DFT results

Task: estimate the MACE-MPA-0 (machine-learned potential) result for VMoGe$_3$As [Cm].
Answer: bulk modulus 128 GPa

Q: What does GGA-PBEsol give for LuCoC$_2$ [P4/nmm]?
A: The density of states within about 0.2 eV of the Fermi level is 0.199 states/eV per atom, the shear modulus (Hill average) is 113.4 GPa, the Young's modulus (Hill average) is 288.4 GPa, the elastic constant C11 is 344.9 GPa, the elastic constant C12 is 149.3 GPa and the elastic constant C13 is 122.4 GPa.

Q: What does LDA give for Fe$_6$CoAl [P4/mmm]?
A: The density of states within about 0.2 eV of the Fermi level is 0.894 states/eV per atom, the spin polarisation near the Fermi level is -10.40 % and the largest spin moment on one atom is 2.217 μB.

Task: estimate the r²SCAN+D3(BJ) result for NbPt$_2$SSe$_5$ [P3m1] (at 1 GPa).
Answer: volume 21 Å³ per atom

Task: estimate the optB86b-vdW result for Ba$_2$H$_3$Br [P$\bar{3}$m1].
Answer: calculated smallest direct gap 2.565 eV

Q: What does LAK give for rock salt CdTe (-1.5% biaxial strain in the (111) plane)?
A: The density of states within about 0.2 eV of the Fermi level is 0.416 states/eV per atom, the mean Fermi velocity is 4.557 10⁵ m/s, the energy relative to the unstrained cell is 3.144 meV/atom and the mean in-plane stress, positive in tension is -1.138 GPa.

Q: What does r²SCAN give for ordered Si$_{2.5}$Ge$_{1.5}$C [R3m]?
A: The lattice constant a is 3.579 Å, the lattice constant c is 44.79 Å, the density is 3.833 g/cm³, the mean distance to the nearest neighbour is 2.103 Å, the shortest distance from C to its first shell of neighbours is 1.902 Å and the longest distance from C to its first shell of neighbours is 2.139 Å.

Q: What does GGA-PBEsol give for Hg$_2$BeSTe$_2$ [I$\bar{4}$m2] (remark: without LO-TO splitting)?
A: The top optical phonon is 447 cm⁻¹.

Q: What does GLLB-SC give for HP1-SiS$_2$ [P2$_1$/c] (-2.4% uniaxial strain along [001])?
A: The hole mass (harmonic mean over directions) is 1.580 m_e.

Task: estimate the r²SCAN result for NiCoSi$_4$ [R$\bar{3}$m].
Answer: energy of formation -0.4 eV per atom

Q: What does r²SCAN+D4 give for borazine (BNH$_2$)?
A: The calculated band gap is 5.4 eV.

Task: estimate the MS0 result for NiAu$_4$ [I4/mmm] (remark: doubtful: it includes the strain energy of another functional's geometry).
Answer: energy of formation 0.0 eV per atom

Q: What does GGA-PBEsol give for Ba$_2$CuO$_3$ [Immm] (+1.2% uniaxial strain along [010])?
A: The volume is 17 Å³ per atom.

Measurements on unstrained ZnSb2O6 (P42/mnm) find a band gap of 3.31 eV (single crystal, 295 K, UV-vis absorption edge).
Task: estimate the r²SCAN result for ZnSb$_2$O$_6$ [C2/m] (on the lattice of ZnV2O6).
Answer: calculated smallest direct gap 1.900 eV

Q: What does LDA give for VMo$_2$Si$_3$C$_6$ [P3m1] (remark: doubtful: the average over energy may be far from the value at the Fermi level itself, and can even change the other way)?
A: The density of states within about 0.4 eV of the Fermi level is 0.457 states/eV per atom.

Q: What does GGA-PBEsol give for CrMoPt$_6$ [P$\bar{6}$m2] (remark: doubtful: two programs disagree under PBEsol)?
A: The energy of formation is -0.2 eV per atom.

Q: What does r²SCAN+D3(BJ) give for C$_2$H$_6$Zn [P2$_1$/c] (remark: doubtful)?
A: The hole mass (harmonic mean over directions) is 1.850 m_e.

Q: What does r²SCAN give for Ca$_2$CoCuO$_4$ [Immm] (Immm order with 100% unlike pairs)?
A: The energy of formation is -1.9 eV per atom.

Q: What does MS-PBEl give for Sr$_2$PtCoSi$_2$ [P$\bar{4}$m2]?
A: The energy of formation is -0.6 eV per atom.

Q: What does SOGGA give for Zr$_4$N$_4$AtI$_3$ [P$\bar{1}$]?
A: The mean electron mass is 0.38 electron masses.

Q: What does r²SCAN give for HT-TiPtGe (+3% shear strain between [001] and [100])?
A: The energy relative to the unstrained cell is 3.902 meV/atom and the shear stress is 2.666 GPa.

Q: What does LDA give for MnS$_2$ [R$\bar{3}$m]?
A: The net moment is 0.9 μB per atom.

Q: What does TM give for MnCo$_4$Pt [P2/m] (+4.5% uniaxial strain along [100])?
A: The net moment is 1.7 μB per atom.

Q: What does PET-OMAD-S+D3(BJ) (machine-learned potential) give for La2GeBr2 [R-3m]?
A: The energy of formation is -1.5 eV per atom.

Q: What does HSE give for Pt$_4$Cu$_5$Al$_3$ [P3m1]?
A: The density of states within about 0.4 eV of the Fermi level is 0.264 states/eV per atom.

Task: estimate the HSE result for TiZrBi [P4/nmm].
Answer: volume 22 Å³ per atom

Task: estimate the r²SCAN+rVV10 result for Sr$_4$Sn$_3$O$_{10}$ [I4/mmm] (+2.4% biaxial strain in the (100) plane).
Answer: mean electron mass 0.30 electron masses

Task: estimate the LDA result for gamma-MoC [P$\bar{6}$m2] (+3.6% shear strain between [0001] and [11-20]).
Answer: density of states within about 0.2 eV of the Fermi level 0.213 states/eV per atom, mean Fermi velocity 5.758 10⁵ m/s, energy relative to the unstrained cell 11.59 meV/atom and shear stress 10.23 GPa

Task: estimate the r²SCAN50 result for MoSbF$_6$ [R$\bar{3}$].
Answer: net moment 0.4 μB per atom

Task: estimate the MACE-MPA-0 (machine-learned potential) result for ordered Ba$_{1.5}$Ca$_{0.5}$HfO$_4$ [P$\bar{3}$m1] (remark: without LO-TO splitting).
Answer: top optical phonon 770 cm⁻¹

Task: estimate the EAM (force field) result for Co$_3$Ni$_2$ [P4/mmm].
Answer: bulk modulus 179 GPa

Q: What does r²SCAN give for In$_5$Sn$_2$ [C2/m] (+1% uniaxial strain along [100])?
A: The longest distance from Sn to its first shell of neighbours is 3.451 Å and the mean transverse strain is -0.305 %.